First-principles data

With SevenNet-l3i5 (machine-learned potential), we obtain for AgZn2AlSe4 (I-42m, no. 121) a Voigt–Reuss–Hill shear modulus of 18.33 GPa, a Young's modulus E in the Hill approximation of 49.37 GPa, a c11 of 68.80 GPa, a c12 of 45.29 GPa, a c13 of 46.49 GPa and a c33 of 69.64 GPa. With SOGGA, we obtain for LuAg5 (C2/m) an enthalpy of formation of -0.12 eV per atom. Calculations on CaLa3In8 (R3m, no. 160) with mBEEF yield a DOS within ~0.4 eV of E_F of 0.577 states/eV per atom. Calculations on the Hf2Ta3Si4(100) surface (P2_1/c, no. 14) (12.8 Å thick film) with r2SCAN (remark: doubtful: the average over energy may be far from the value at the Fermi level itself, and can even change the other way) yield a DOS within ~0.2 eV of E_F of 0.372 states/eV per atom. Calculations on SrAuZn2Sn (I4mm, no. 107) with r2SCAN yield a DOS within ~0.4 eV of E_F of 0.338 states/eV per atom. With BEEF-vdW, we obtain for 2H-niobium ditelluride a mean atomic volume of 27.8 Å³/atom. When NbTe2 (C2/m) is measured, the volume is 26.20 Å³/atom (diffraction). Calculations on the NaLiZnSe2(010) surface (C2/m, no. 12) (4.0 Å thick film) with r2SCAN yield a CBM depth below vacuum of 2.39 eV. With HSE06, we obtain for a neutral native yttrium interstitial (Y_i) in LaYSc6 (P-6m2, no. 187) (24-atom simulation cell, with respect to the elemental phases) (remark: doubtful: it includes the strain energy of another functional's geometry) an E_form of 1.45 eV. Calculations on Zr4TiZn (P4/mmm) with LDA (remark: doubtful: it includes the strain energy of another functional's geometry) yield an enthalpy of formation of -0.03 eV per atom. With LDA, we obtain for the nickel selenide(001) surface (P4_2/mnm, no. 136) (10.7 Å thick film) a DOS within ~0.2 eV of E_F of 0.819 states/eV per atom. With HSE06, we obtain for Fr2MgF4 (I4/mmm, no. 139) a cell parameter a of 4.255 Å, a c-axis lattice parameter of 15.50 Å, a theoretical density of 6.465 g/cm3, a mean nearest-neighbor separation of 2.311 Å and a minimum distance between any two atoms of 1.958 Å. With HSE06, we obtain for Sn2Sb2STe4 (P-3m1, no. 164) a calculated widest DOS gap near the Fermi level E_F of 0.383 eV and a calculated E_gap (HOMO-LUMO) of 0.383 eV. With r2SCAN+SOC, we obtain for Hf substituting for Ta (site 1 of 2) in Ta4W5Mo (P4/mmm) (1 in 16) (remark: doubtful: it includes the strain energy of another functional's geometry) a substitution energy of 0.81 eV. Calculations on the PtAu3In2(100) surface (C2/m, no. 12) (19.0 Å thick film) with r2SCAN yield a surface energy σ of 0.95 J m-2. Calculations on Nb3Rh7 (P-1, no. 2) with r2SCAN yield a DOS within ~0.4 eV of E_F of 0.642 states/eV per atom. Calculations on Pt8GaCu7 (C2/m, no. 12) (dopant pair: middle) with HSE06 yield a DOS within ~0.4 eV of E_F of 0.325 states/eV per atom.